{"compound": "YRu₂P₂", "space_group": "#139", "system": "on the lattice of ScRu2P2", "method": "r2SCAN meta-GGA", "remark": "without LO-TO splitting", "highest-frequency Γ mode without LO–TO splitting [cm-1]": 493}
{"compound": "chalcopyrite copper aluminum sulfide", "system": "-1.5% biaxial strain in the (110) plane", "method": "HSE06 hybrid DFT", "remark": "without LO-TO splitting", "highest-frequency Γ mode without LO–TO splitting [cm-1]": 453, "experiment": "unstrained CuAlS2 (I-42d): highest zone-centre phonon 446 cm⁻¹ (single crystal, 300 K, Raman scattering)"}
{"compound": "Pb₃Sn₃S₂Se₄", "space_group": "#164", "system": "+2.25% uniaxial strain along [1-100]", "method": "r2SCAN meta-GGA", "remark": "without LO-TO splitting", "highest-frequency Γ mode without LO–TO splitting [cm-1]": 225}
{"compound": "CuHf₃N₄", "space_group": "#221", "method": "PET-MAD-S 1.6 (machine-learned potential)", "remark": "without LO-TO splitting", "highest-frequency Γ mode without LO–TO splitting [cm-1]": 532}